Simulation summary

Task: estimate the r2SCAN+rVV10 result for B33 NiTi (Cmcm) (-1.5% biaxial (001) strain at constant perpendicular cell length).
Answer: calculated band gap 0.00 eV
Experiment gives unstrained NiTi (phase not stated) a band gap of 0 eV (metallic, no gap).

Task: estimate the PET-OMat-S (machine-learned potential) result for ordered Mg0.2Zn0.8S0.6Te0.4 (Imm2) (uniaxially strained by +1% along [100]).
Answer: volume 24.5 Å³ per atom

Task: estimate the r²SCAN result for Hf3NbBi2P2 (P3m1) (using the Hf3ZrBi2P2 cell parameters).
Answer: lowest optical phonon at the zone centre (negative if imaginary) 66.27 cm⁻¹

Q: What does GGA-PBEsol give for GaAl2N3 (Imm2) (at p = 9 GPa)?
A: The calculated band gap is 3.22 eV.
Measurements on GaAl2N3 (alloy, P63mc) find a band gap of 4.87 eV (film, optical transmittance and reflectance).

Task: estimate the optB88-vdW result for AgCdPO4 (I-4).
Answer: volume 15.9 Å³ per atom

Task: estimate the LDA result for VMo2AlC2 (P63/mmc).
Answer: density of states within about 0.4 eV of the Fermi level 0.647 states/eV per atom

Q: What does HISS give for NbTiGe (I4/mmm)?
A: The density of states within about 0.4 eV of the Fermi level is 0.411 states/eV per atom.

Q: What does OFR2 give for GaAl4Sb5 (Cm)?
A: The calculated smallest direct gap is 1.382 eV.
Measurements on Al0.8Ga0.2Sb (alloy, F-43m) find a band gap of 1.49 eV (300 K, cast ingot, p-type 8.6e17 to 2.8e18 cm-3, optical).

Q: What does PET-OMat-S+D3(BJ) (machine-learned potential) give for Lu2BrClI4 (Pm)?
A: The shear modulus (Hill average) is 8.02 GPa, the Young's modulus (Hill average) is 20.37 GPa, the highest zone-centre vibration of the computed cell is 215.0 cm⁻¹, the energy of mixing from LuBrI2 and LuClI2 in the P21/m structure is 3.417 meV/atom and the Poisson's ratio (Hill average) is 0.269.

Q: What does r²SCAN give for MgCd2S2Se (P1)?
A: The calculated smallest direct gap is 0.911 eV.

Task: estimate the r2SCAN-L result for MgYZn2Pb (I-4m2).
Answer: density of states within about 0.2 eV of the Fermi level 0.246 states/eV per atom

Task: estimate the HSE result for Ba3InO4F (I4/mcm).
Answer: volume 18.1 Å³ per atom